First-principles data

Within PBEsol+DMFT, a neutral titanium vacancy (V_Ti) (next to 3 N) in Ti₃GaCN in P3̄m1 (48-atom cell) is found to have a long-time d-shell moment in the paramagnet (maximum over sites) of 0.109 μ_B and a largest instantaneous d-shell magnetic moment of 1.536 μ_B.
The (101) surface of Co₄PdAl₅ in P4/mmm (8.3 Å film) was studied in PBEsol, where its net magnetization equals 0.20 Bohr magnetons per atom.
Within HSE06, ZrFeOs₂B₂ in Cmmm is found to have a computed VBM–CBM gap of 0.00 eV.
Within r2SCAN, the (100) surface of ZnVO₃ in Pnma (5.1 Å film) is found to have a computed VBM–CBM gap of 0.68 eV.
A tungsten-for-tin substitution (W_Sn) in Sn₆SiO₈ in I4̄m2 (1 in 12) was studied in r2SCAN (remark: doubtful: the moment doesn't fit the electron count, so bands are partly filled on this k-mesh), where its total magnetization of the cell equals 3.111 μ_B and its largest on-site spin moment equals 1.221 μ_B.
The (0001) surface of AsTe₂ in P3̄m1 (10.9 Å film) was studied in HISS, where its mean density of states in a window of roughly ±0.2 eV centred on EF equals 0.821 states/eV per atom.
The (110) surface of Sc₂NiAg in P4/mmm (4.5 Å film) was studied in PBEsol, where its mean density of states in a window of roughly ±0.2 eV centred on EF equals 0.978 states/eV per atom.
Within B1WC, a rhodium-for-gallium substitution (Rh_Ga) in InGaZnO₄ in R3m (1 in 4) is found to have a computed largest energy gap near the Fermi level of 1.961 eV, a computed highest occupied to lowest unoccupied eigenvalue gap of 1.961 eV, a total magnetization of the cell of 2 μ_B and a largest on-site spin moment of 1.420 μ_B. Measurements on undoped InGaZnO4 (R-3m) find a band gap of 3.27 eV (powder, optical gap).
Within rev-vdW-DF2, a neutral H interstitial in Mg2IrAl3 in R-3m (24-atom cell) is found to have a mean density of states in a window of roughly ±0.4 eV centred on EF of 0.338 states/eV per atom.
The (112̄0) surface of KBrF₆ in R3̄m (7.7 Å film) was studied in HSE06, where its surface formation energy equals 0.02 J/m^2.
Within HSE06@PBE, CdSb2O6 in P-31m is found to have a computed largest energy gap near the Fermi level of 3.319 eV and a computed highest occupied to lowest unoccupied eigenvalue gap of 3.319 eV. As measured, CdSb2O6 (P-31m) has a band gap of 3.48 eV (powder, diffuse reflectance).
The (100) surface of CrCo₅ in C2/m (14.7 Å film) was studied in r2SCAN (remark: doubtful), where its work function equals 4.43 eV.